{"formula": "Ca1 O11 Ti5", "sg": "#14", "xc": "r2SCAN meta-GGA", "volume [Å³ per atom]": 11.6}
{"formula": "CsCl-type LaZn", "experiment": "volume 26.37 Å³/atom (diffraction)", "xc": "r2SCAN+rVV10", "volume [Å³ per atom]": 26.0}